| Formula | Symmetry | Case | Functional | Volume [Å³/atom] | measured |
|---|---|---|---|---|---|
| spinel ZnCr2S4 | Fd-3m | - | PET-OMat-S (machine-learned potential) | 18.1 | volume 17.72 Å³/atom (diffraction) |
| trigonal tantalum niobium carbide Ta2NbC3 | P-3m1 | - | PET-OMat-S (machine-learned potential) | 11.3 | - |
| trigonal Cr3RuCN3 | P3m1 | - | GGA-PBEsol | 8.4 | - |
| cubic intermetallic Ti3VNi2 | Fd-3m | - | GGA-PBE | 14.4 | - |
| tetragonal cesium yttrium hafnium oxide CsYHf2O6 | P4/mmm | - | GGA-PBE | 14.1 | - |
| orthorhombic hafnium titanium carbide HfTiC2 | Pmmn | - | GGA-PBEsol | 11.1 | - |
| HfSnC2O8 | I-4m2 | at 1.5 GPa | vdW-DF-cx | 9.4 | - |
| NaCl-type SrTe | - | - | DFT-LDA | 35.0 | - |
| monoclinic gallium aluminum oxide Ga3AlO6 | Cm | external pressure of 5 GPa | GGA-PBE | 10.3 | - |
| tetragonal silver scandium selenide AgScSe2 | I4_1/amd | - | MACE-MPA-0 (machine-learned potential) | 22.8 | - |
| orthorhombic intermetallic Ag6ZnSn | Pmm2 | (100)-plane biaxial strain: -2.4% | GGA-PBEsol | 16.6 | - |
| TaW7 | C2/m | -0.75% biaxial strain in the (001) plane | GGA-PBE | 16.1 | - |
| hexagonal sodium sulfide Na2S | P6_3/mmc | - | MACE-MPA-0+D3(BJ) (machine-learned potential) | 19.4 | Na2S (Fm-3m): volume 23.39 Å³/atom (diffraction) |
| tetragonal GeSi3O8 | P-4 | (001)-plane biaxial strain: +2.4% | PET-OMat-S (machine-learned potential) | 16.2 | - |
| Ni3Al | P-6m2 | - | MACE-MPA-0 (machine-learned potential) | 11.7 | - |
| tetragonal intermetallic NbIr | P4/mmm | - | MACE-MPA-0 (machine-learned potential) | 16.2 | volume 15.65 Å³/atom (diffraction) |